Simulation summary

RbLaSnBr6 (space group P312) / MACE-MPA-0 (machine-learned potential) (remark: without LO-TO splitting) / highest optical phonon frequency at Γ: 165 1/cm
ilmenite-type LN (space group R3̄, #148), +1% biaxial strain in the (0001) plane / r2SCAN meta-GGA (remark: without LO-TO splitting) / highest optical phonon frequency at Γ: 780 1/cm [experiment: unstrained LiNbO3 (R-3): highest zone-centre phonon = 738 cm⁻¹ (powder, Raman scattering)]
titanium nitride bromide (space group R3̄m, #166), on the lattice of ZrNBr / HSE06+D3(BJ) (remark: without LO-TO splitting) / highest optical phonon frequency at Γ: 780 1/cm
BaSeBr (space group Immm) / DFT (PBEsol) (remark: without LO-TO splitting) / highest optical phonon frequency at Γ: 272 1/cm
iridium pernitride (space group P2₁/c, #14), +2.4% biaxial strain in the (010) plane, other dimensions held / r2SCAN meta-GGA (remark: without LO-TO splitting) / highest optical phonon frequency at Γ: 818 1/cm
In3Ga3Al2P8 (space group R3m) / DFT (PBEsol) (remark: without LO-TO splitting) / highest optical phonon frequency at Γ: 453 1/cm
C40 TiSi2 (space group P6222) / HSE06 hybrid DFT (remark: without LO-TO splitting) / highest optical phonon frequency at Γ: 398 1/cm
Pd₂CuSn₄ (space group R3̄m, #166), -0.8% biaxial strain in the (10-10) plane / MACE-MPA-0 (machine-learned potential) (remark: without LO-TO splitting) / highest optical phonon frequency at Γ: 196 1/cm
Zr₂Co₂Ag (space group Immm, #71) / HSEsol (remark: without LO-TO splitting) / highest optical phonon frequency at Γ: 310 1/cm
TaCu₂Al (space group P4/mmm, #123) / DFT-LDA (remark: without LO-TO splitting) / highest optical phonon frequency at Γ: 302 1/cm
InSbS4 (space group P2/m), -1.5% uniaxial strain along [010], other dimensions held / MACE-MPA-0+D3(BJ) (machine-learned potential) (remark: doubtful: it relaxed to a cell whose proportions differ from the given one's by over 8%; without LO-TO splitting) / highest optical phonon frequency at Γ: 311 1/cm
HfNi₃ (space group Pm3̄m, #221) / PET-OMat-S (machine-learned potential) (remark: without LO-TO splitting) / highest optical phonon frequency at Γ: 236 1/cm